DFT results

crystal	symmetry	case	method	remark	result	lab value
hexagonal magnesium boronitride	-	$\mathrm{Zr_{Mg}}$ center (3-fold site), sublattice concentration 1/18	DFT-LDA	-	maximum site-projected spin moment 0.000 μB	-
SnInAg	R3m, rhombohedral	-	MACE-MPA-0 (machine-learned potential)	without LO-TO splitting	highest Γ-point phonon frequency 110 cm⁻¹	-
ordered Mg$_{0.25}$Zn$_{0.75}$Te(11$\bar{2}$0)	P3m1, trigonal	film thickness 10.8 Å	sX-LDA	-	valence band maximum below the vacuum level 6.02 eV	-
Cs2KMoBr3Cl3	Fmm2	-	HSE	-	E$_{form}$ -1.66 eV per atom	-
La2BiO2	I4/mmm	-	GGA-PBEsol	-	unit cell dimension a 4.032 angstrom; c 14.07 angstrom	a = 4.084 Å (powder)
Fe$_{6}$ScGe$_{6}$	P6/mmm, hexagonal	-	r²SCAN	not the ground state	near-Fermi-level density of states (DOS, window half-width ≈ 0.4 eV) 0.473 states/eV per atom; degree of spin polarisation around E$_{F}$ -12.02 %; maximum site-projected spin moment 2.461 μB	ordered moment = 1.52 μB (for Fe, 2 K, powder neutron diffraction)
Al$_{4}$CdSb$_{4}$S	R3m, rhombohedral	-	B1WC	-	calculated largest spacing between adjacent energy levels near the Fermi level 1.391 eV; calculated HOMO-LUMO gap 1.391 eV	-
Sr2ZnS3	Pnma	As substituting for S (site 2 of 3), 1 in 24	HSE	-	calculated largest spacing between adjacent energy levels near the Fermi level 1.376 eV; calculated HOMO-LUMO gap 1.060 eV; total magnetization of the cell 1 μB; maximum site-projected spin moment 0.391 μB	-
Ni$_{3}$Pt$_{3}$Co	-	(010)-oriented film, film thickness ~7 Å, plane indexed on the ordered lattice, Pd replacing the outermost Pt atoms	BLYP	-	calculated energy gap 0.00 eV	-
CrVTaC$_{2}$	R3m, rhombohedral	-	r²SCAN	-	near-Fermi-level density of states (DOS, window half-width ≈ 0.2 eV) 0.692 states/eV per atom; Hill shear modulus 131.9 GPa; Hill-averaged Young's modulus 340.3 GPa; C11 478.3 GPa; C12 132.7 GPa; C13 190.3 GPa	-
Nb$_{3}$Hf$_{2}$C$_{2}$N$_{3}$(1 0 0)	C2/m, monoclinic	film thickness 18.4 Å	HSE	-	E$_{vac}$ − E$_{F}$ 4.66 eV	-
sinoite (disilicon dinitride oxide)	-	$\mathrm{Pd_{Si}}$ center, sublattice concentration 1/24	SevenNet-0 (machine-learned potential)	-	energy of substitution 7.44 eV	-
AgLaSrSTe$_{2}$(0 1 0)	Cmcm, orthorhombic	film thickness 21.6 Å	r²SCAN	-	calculated E$_{g}$^dir 1.535 eV	-
AlIr$_{2}$Mg$_{2}$	Immm, orthorhombic	-	PET-MAD-S 1.6 (machine-learned potential)	-	E$_{form}$ -0.53 eV per atom	-
alpha-quartz silicon dioxide	-	$\mathrm{Pd_{Si}}$ center, sublattice concentration 1/18	HSE	-	energy of substitution 11.93 eV	-
ordered Sc$_{0.25}$In$_{0.5}$Al$_{0.25}$N	R$\bar{3}$m, rhombohedral	neutral $\mathrm{V_{In}}$ center, supercell of 32 atoms	GGA-PBEsol	-	average nearest-neighbor outward relaxation at the defect site 0.098 angstrom; largest host-atom relaxation distance 0.129 angstrom	-
Co$_{2}$FeB(0 1 0)	Pnma, orthorhombic	film thickness 9.8 Å	GGA-PBEsol	-	net magnetization 1.17 μB/atom	-
PdCs$_{2}$SeTe	Cm, monoclinic	$\mathrm{Bi_{Te}}$ center, sublattice concentration 1/7	HSE	-	unit cell dimension a 9.095 angstrom; cell length b 11.10 angstrom; c 3.993 angstrom; avg. dopant–NN distance (2 neighbors) 2.658 angstrom; lattice volume change on a per-atom basis 0.683 %	-
Al$_{2}$MoZr$_{3}$N$_{2}$(11$\bar{2}$0)	P3m1, trigonal	film thickness 4.8 Å	r²SCAN	-	surface formation energy 1.82 J m⁻²	-
CuLi$_{2}$As	P$\bar{3}$m1, trigonal	$\mathrm{Na_{Li}}$ center, sublattice concentration 1/36	r²SCAN	-	unit cell dimension a 4.162 angstrom; c 7.976 angstrom; avg. dopant–NN distance (11 neighbors) 2.828 angstrom; lattice volume change on a per-atom basis 1.000 %	-
V$_{2}$SrP$_{4}$O$_{14}$	P$\bar{1}$, triclinic	$\mathrm{Cl_{O}}$ center (site 5 of 7), sublattice concentration 1/28	HSE	doubtful	calculated largest spacing between adjacent energy levels near the Fermi level 1.512 eV	-
CuYSi	P6$_{3}$/mmc, hexagonal	$\mathrm{Sc_{Y}}$ center, sublattice concentration 1/8	r2SCAN+SOC	-	energy of substitution 0.44 eV	-
Rb2CaThSe4	P2/m	neutral Th interstitial, 32-atom cell	GGA-PBEsol	doubtful: the moment doesn't fit the electron count, so bands are partly filled on this k-mesh	total magnetization of the cell 1.639 μB; maximum site-projected spin moment 0.158 μB	-
In$_{3}$Rh$_{2}$Hf$_{3}$	P31m, trigonal	neutral $\mathrm{V_{In}}$ center, supercell of 48 atoms	r²SCAN	-	average nearest-neighbor outward relaxation at the defect site -0.008 angstrom; largest host-atom relaxation distance 0.084 angstrom	-
BiKSSe(11$\bar{2}$0)	R3m, rhombohedral	film thickness 8.3 Å	WC	-	CBM depth below vacuum 2.53 eV	-
CaPdSeO6	P312	-	HSE	-	E$_{form}$ -1.16 eV per atom	-
Cs$_{5}$F$_{4}$Cl	C2/m, monoclinic	-	GGA-PBEsol	-	θ$_{D}$ from the mean sound velocity 150.2 K	-
In$_{5}$ZnRh$_{2}$(0 0 1)	P4$_{2}$/m, tetragonal	film thickness 3.6 Å	HSE03	-	E$_{vac}$ − E$_{F}$ 3.91 eV	-
ordered Cd$_{0.4}$Hg$_{0.4}$Zn$_{0.2}$S(1 0 0)	I$\bar{4}$m2, tetragonal	film thickness 4.0 Å	r2SCAN+SOC	doubtful: it includes the strain energy of another functional's geometry	surface formation energy 0.31 J m⁻²	-
CuPt$_{3}$Ba$_{2}$Ge$_{4}$	C222, orthorhombic	-	optB88-vdW	-	near-Fermi-level density of states (DOS, window half-width ≈ 0.4 eV) 0.508 states/eV per atom	-
α-strontium metasilicate	-	-	PBEsol+U	-	calculated largest spacing between adjacent energy levels near the Fermi level 4.733 eV; calculated HOMO-LUMO gap 4.733 eV	-
MoNb$_{2}$TaAs$_{4}$	P1, triclinic	-	DFT-LDA	-	near-Fermi-level density of states (DOS, window half-width ≈ 0.4 eV) 0.401 states/eV per atom	-